hexagonal NbWS₄ [P-6m2], neutral W self-interstitial (Wᵢ), 24-atom cell; PBE+D3(BJ); largest shift of a host atom 2.993 Å
(001)-oriented cubic ReSTe surface [F-43m], 5.0 Å film; DFT (PBEsol); mean distance to the nearest neighbour 2.445 Å; distance between the film's outermost nuclei 3.313 Å; shortest distance between two atoms 2.297 Å
AlCl3 [C2/m], sheet, 4 layers; HSE06@PBE; calculated band gap 6.7 eV
Sn2S3Se [Cm], sheet, 1 layer; PBE+D3(BJ); mean distance to the nearest neighbour 2.606 Å; height between the outermost atoms 3.118 Å; lattice constant a 3.705 Å; lattice constant b 6.408 Å
BiTeCl [P63mc], sheet, 1 layer; HSEsol; calculated band gap 2.4 eV; vs experiment: bulk BiTeCl (polar hexagonal layered, P63mc): band gap 0.7 eV (optical spectroscopy)
wulfenite (PbMoO₄), (001) slab, 12.0 Å film; DFT (r2SCAN); surface energy 0.3 J/m2
(11-20)-oriented rhombohedral GeSi₃ surface [R3m], 3.9 Å film, hydrogen-capped; DFT (r2SCAN); calculated smallest direct gap 2.390 eV
BiTaSe4 [P2/m], sheet, 1 layer; PBE+D3(BJ); mean distance to the nearest neighbour 2.642 Å; height between the outermost atoms 3.228 Å; lattice constant a 3.751 Å; lattice constant b 6.940 Å